{"formula": "Be2IN", "sg": "No. 113", "xc": "r2SCAN+rVV10", "magnetic moment per atom [μB per atom]": 0.00}
{"formula": "orthorhombic perovskite sodium manganese trifluoride", "observed": "volume 12.76 Å³/atom (diffraction)", "xc": "r²SCAN", "mean atomic volume [Å³ per atom]": 12.5}